Computed values

trigonal Mo₃ReS₄Se₄ (space group P3m1), (0001)-plane biaxial strain: +1%
functional: GFN1-xTB (tight binding)
remark: doubtful: it relaxed to a cell whose proportions differ from the given one's by over 8%
cell volume per atom: 19.0 Å³ per atom

strontiofluorite (SrF₂)
functional: GGA-PBEsol
cell volume per atom: 15.9 Å³ per atom
observed: volume 16.26 Å³/atom (diffraction)

α-WC, (0001)-plane biaxial strain: -2%
functional: PET-OMat-S (machine-learned potential)
cell volume per atom: 10.2 Å³ per atom
observed: unstrained WC (P-6m2): volume 10.38 Å³/atom (300 K, diffraction)

SiC (space group Cm)
functional: Tersoff (force field)
cell volume per atom: 10.7 Å³ per atom
observed: SiC (R3m): volume 10.34 Å³/atom (diffraction)

orthorhombic Ag₃Cu₃Sn₂ (space group Pmm2), (100)-plane biaxial strain: +1.5%
functional: r²SCAN
cell volume per atom: 16.7 Å³ per atom

tetragonal NiPt₆Si (space group P4/mmm)
functional: GGA-PBEsol
cell volume per atom: 14.2 Å³ per atom

trigonal GaB₅N₅P (space group P3m1)
functional: rVV10
cell volume per atom: 10.3 Å³ per atom

Ge8SSe7 (space group Pm), -2.4% uniaxial strain along [010]
functional: rev-vdW-DF2
cell volume per atom: 23.2 Å³ per atom

ScInAl2N4 (space group P3m1), at 3 GPa
functional: GGA-PBEsol
cell volume per atom: 12.4 Å³ per atom

tetragonal In₃As₂Sb (space group I4̄m2)
functional: PBE+D3
cell volume per atom: 31.3 Å³ per atom

layered hexagonal ScN
functional: GGA-PBEsol
cell volume per atom: 13.2 Å³ per atom
observed: ScN (Fm-3m): volume 10.94 Å³/atom (diffraction)

RuCoCu4Al6 (space group P2/m), at 3 GPa
functional: PW91
cell volume per atom: 13.7 Å³ per atom

monoclinic PtPdCo₂ (space group C2/m)
functional: GGA-PBE
cell volume per atom: 13.6 Å³ per atom

orthorhombic Ba₃ZrSn₂O₉ (space group Cmmm), (001)-plane biaxial strain: -1.5%
functional: GGA-PBE
cell volume per atom: 14.5 Å³ per atom

GeSc2Se2Te2 (space group R-3m), at 2 GPa
functional: LDA
cell volume per atom: 25.3 Å³ per atom

orthorhombic SnO (space group Pmn2₁), +1% strain applied along the [001] axis
functional: PET-OMat-S+D3(BJ) (machine-learned potential)
cell volume per atom: 18.2 Å³ per atom
observed: unstrained SnO (P4/nmm): volume 17.46 Å³/atom (diffraction)

cubic NbIr₃ (space group Pm3̄m), at 7.5 GPa
functional: r²SCAN
cell volume per atom: 14.7 Å³ per atom
observed: NbIr3 (Pm-3m) at ambient pressure: volume 14.75 Å³/atom (diffraction)

monoclinic Cd₃Zn₃S₅Se (space group Cm), (001)-plane biaxial strain: +0.5%
functional: PET-OMAD-S (machine-learned potential)
cell volume per atom: 22.5 Å³ per atom

rhombohedral WSTe (space group R3m), at 4 GPa
functional: LDA
cell volume per atom: 19.0 Å³ per atom

In2Ga5AlN8 (space group P3m1)
functional: GGA-PBE
cell volume per atom: 12.7 Å³ per atom

wurtzite ZnO (space group P6₃mc), (112̄0)-plane biaxial strain: +1.5%
functional: PET-OMAD-S (machine-learned potential)
cell volume per atom: 12.0 Å³ per atom
observed: unstrained ZnO (P63mc): volume 11.90 Å³/atom (293 K, diffraction)

ZrWAg2S4 (space group P3m1), at 1.5 GPa
functional: PET-OMat-S+D3(BJ) (machine-learned potential)
cell volume per atom: 18.0 Å³ per atom

orthorhombic K₃Co₂O₄ (space group Cmcm)
functional: PBE+U
cell volume per atom: 16.9 Å³ per atom

tetragonal Au₂Ga₅ (space group I4/mmm), at 8 GPa
functional: GGA-PBE
cell volume per atom: 16.7 Å³ per atom